DFT results

HSE06 hybrid DFT run on CaHgO2 (R-3m), +4.5% strain applied along the [11-20] axis finished: lattice constant c = 18.66 Å, density = 6.261 g/cm³, mean distance to the nearest neighbour = 2.074 Å, shortest distance from Ca to its first shell of neighbours = 2.370 Å, longest distance from Ca to its first shell of neighbours = 2.418 Å, mean transverse strain = -0.937 %
r2SCAN meta-GGA run on CoSn2 (I4/mcm), +2.4% uniaxial strain along [100] finished: lattice constant c = 5.394 Å, density = 8.980 g/cm³, mean distance to the nearest neighbour = 2.707 Å, shortest distance from Co to its first shell of neighbours = 2.697 Å, longest distance from Co to its first shell of neighbours = 2.752 Å, mean transverse strain = -0.486 %; vs experiment: unstrained CoSn2 (tetragonal, I4/mcm): a = 6.361, c = 5.45 Å
r2SCAN meta-GGA run on SrHgSi (P6_3/mmc), +1.6% strain applied along the [0001] axis finished: lattice constant c = 9.139 Å, density = 6.614 g/cm³, mean distance to the nearest neighbour = 2.874 Å
HSE06 hybrid DFT run on Sc2SbAsO6 (R3m), -0.8% (10-10) biaxial strain finished: lattice constant c = 15.05 Å, density = 4.362 g/cm³, mean distance to the nearest neighbour = 1.922 Å, shortest distance from Sb to its first shell of neighbours = 1.987 Å, longest distance from Sb to its first shell of neighbours = 1.987 Å, strain normal to the (10-10) plane = 0.655 %
r2SCAN meta-GGA run on CaZn2GaAl (F222) finished: lattice constant c = 11.29 Å, density = 4.733 g/cm³, mean distance to the nearest neighbour = 2.642 Å, mean distance from Ca to its 16 nearest neighbours = 3.308 Å
r2SCAN meta-GGA run on Li2ZrO3 (lithium zirconate) (C2/c) (remark: doubtful) finished: lattice constant c = 6.049 Å; vs experiment: a = 5.427, b = 9.031, c = 5.423 Å (powder X-ray diffraction, on the paper's own axes)
rVV10 run on GePTe3 (R-3) (remark: doubtful) finished: lattice constant c = 21.31 Å, longest distance from Te to its first shell of neighbours = 2.667 Å
r2SCAN meta-GGA run on L10 NiFe (P4/mmm), -3% uniaxial strain along [100] finished: lattice constant c = 3.585 Å, density = 8.645 g/cm³, mean distance to the nearest neighbour = 2.441 Å, shortest distance from Fe to its first shell of neighbours = 2.441 Å, longest distance from Fe to its first shell of neighbours = 2.514 Å; vs experiment: unstrained NiFe (tetrataenite, P4/mmm): a = 2.533, c = 3.582 Å (X-ray diffraction), density = 8.275 g/cm³ (calculated from cell)
r2SCAN meta-GGA run on KLuSe2 (P-3m1), +2% (10-10) biaxial strain finished: lattice constant c = 7.963 Å, density = 5.314 g/cm³, mean distance to the nearest neighbour = 2.965 Å, shortest distance from K to its first shell of neighbours = 3.379 Å, longest distance from K to its first shell of neighbours = 3.381 Å, strain normal to the (10-10) plane = -1.031 %
r2SCAN meta-GGA run on Nb2O5 (niobium pentoxide) (C2/m), +3% strain applied along the [001] axis (remark: doubtful: two programs disagree under PBEsol) finished: lattice constant c = 5.650 Å
r2SCAN meta-GGA run on LaInTe2 (R3m), -2% strain applied along the [11-20] axis finished: lattice constant c = 24.87 Å, density = 5.577 g/cm³, mean distance to the nearest neighbour = 3.272 Å, shortest distance from Te to its first shell of neighbours = 3.213 Å, longest distance from Te to its first shell of neighbours = 3.607 Å, mean transverse strain = 0.592 %
r2SCAN meta-GGA run on PdIn2 (I4/mcm), +0.8% biaxial strain in the (100) plane finished: lattice constant c = 5.748 Å, density = 9.008 g/cm³, mean distance to the nearest neighbour = 2.830 Å, shortest distance from In to its first shell of neighbours = 2.830 Å, longest distance from In to its first shell of neighbours = 3.640 Å, strain normal to the (100) plane = -0.863 %
r2SCAN meta-GGA run on SnGe3 (R-3m), +1% uniaxial strain along [11-20] finished: lattice constant c = 40.94 Å, density = 5.377 g/cm³, mean distance to the nearest neighbour = 2.495 Å, shortest distance from Ge to its first shell of neighbours = 2.457 Å, longest distance from Ge to its first shell of neighbours = 2.604 Å, mean transverse strain = -0.206 %
HSE06 hybrid DFT run on BaHfAs2O8 (P-3) (remark: doubtful: two programs disagree under PBEsol) finished: lattice constant c = 7.660 Å
r2SCAN meta-GGA run on SrAg2PbS4 (I-42m), +1.5% strain applied along the [100] axis finished: lattice constant c = 7.785 Å, density = 5.554 g/cm³, mean distance to the nearest neighbour = 2.613 Å, shortest distance from S to its first shell of neighbours = 2.494 Å, longest distance from S to its first shell of neighbours = 2.500 Å, mean transverse strain = -0.475 %
HSE06 hybrid DFT run on ordered Mg0.2Cd0.8O (I4/m), -2% (100) biaxial strain finished: lattice constant c = 4.528 Å, density = 7.579 g/cm³, mean distance to the nearest neighbour = 2.204 Å, shortest distance from O to its first shell of neighbours = 2.127 Å, longest distance from O to its first shell of neighbours = 2.546 Å, strain normal to the (100) plane = 2.247 %